Computed values

- Cs2TlRuF6 (space group No. 225): DFT-HSE06 magnetic moment 0.1 Bohr magnetons per atom
- Fe4PtNi (space group No. 47): DFT (LDA) magnetic moment 1.9 Bohr magnetons per atom
- trimanganese silicide (space group No. 59), (001) surface plane, 4.2 Å thick film: DFT-r2SCAN (remark: doubtful: the cells may differ in a second way, such as a distortion that only some of them made, so their differences needn't come from the stated change) magnetic moment 2.3 Bohr magnetons per atom
- MnRuCoSi (space group No. 216): DFT-r2SCAN magnetic moment 1.0 Bohr magnetons per atom [lab value: MnRuCoSi (alloy, Fm-3m): saturation moment per atom 0.98 μB (3 K, vibrating sample magnetometry)]
- MnPd4Cu4 (space group I4/mmm): DFT-PBEsol magnetic moment 0.5 Bohr magnetons per atom
- Ta2NbVN4 (space group P-6m2), (11-20) surface, 7.2 Å film: DFT-PBEsol magnetic moment 0.1 Bohr magnetons per atom
- YbFe4Ge2 (space group No. 136), (100) surface plane, 3.5 Å thick film: DFT-r2SCAN (remark: 4f moments left out) magnetic moment 1.3 Bohr magnetons per atom
- NaTmS2 (space group No. 166): PBEsol+SOC magnetic moment 0.4 Bohr magnetons per atom